Computed values

trigonal VReS3Se (space group P3m1, No. 156); rSCAN (remark: doubtful: it includes the strain energy of another functional's geometry); enthalpy of formation -0.64 eV per atom
tetragonal EuIn2SiGe (space group I4mm, No. 107); GGA-PBEsol (remark: doubtful); N(E) within ~0.2 eV of E_F 0.598 states/eV per atom; spin polarisation near the Fermi level 28.53 %
tetragonal Li2LuCl5 (space group I4/m, No. 87), uniaxial ε_[110] = -2.25%, ε_⊥ = 0; DFT-LDA; strain energy 1.723 meV/atom; longitudinal stress in uniaxial tension (+) or compression (−) -1.011 GPa
ilmenite-type magnesium metagermanate (space group R-3, No. 148), pressure: 3 GPa; PBE0@PBE; computed minimum direct band gap 6.735 eV [observed: MgGeO3 (Pbca) at ambient pressure: optical gap 5.68 eV (polycrystal, 295 K, diffuse reflectance)]
tetragonal Zn3Cu5O8 (space group P4mm, No. 99); PBE+D3(BJ); net magnetic moment μ 0.05 Bohr magnetons per atom
WV3C4 (space group P-3m1), on the lattice of WV3N4; GGA-PBEsol; nearest-neighbor distance averaged over all atoms 2.065 Å; mean bond length between the C site and its 6 nearest neighbours 2.081 Å
trigonal GeSi3C3Sn (space group P3m1, No. 156); GFN1-xTB (tight binding); computed band gap 0.00 eV
monoclinic GaAlAsP (space group Pm, No. 6), uniaxially strained by -3% along [010]; optB88-vdW; electron effective mass m* 0.31 mₑ
WTeS, two-dimensional structure; GGA-PBEsol (remark: without LO-TO splitting); ω_max(Γ) 396 cm-1
orthorhombic Mg2ZnO3 (space group Immm, No. 71), under biaxial strain of +1.5% in the (001) plane; GGA-PBE (remark: doubtful); hole effective mass m_h* harmonically averaged over directions 2.385 mₑ
rock-salt titanium nitride (space group Fm-3m, No. 225); GGA-PBEsol; incompressibility 303 GPa [observed: bulk modulus 318 GPa (rock-salt)]
LiInO2 (space group I41/amd), +3% biaxial strain in the (001) plane, other dimensions held; HSE06@PBE; computed band gap 3.17 eV [observed: LiInO2 (I41/amd): optical gap 4.0 eV (from a Tauc plot, at an unstated temperature, by diffuse reflectance, on a powder)]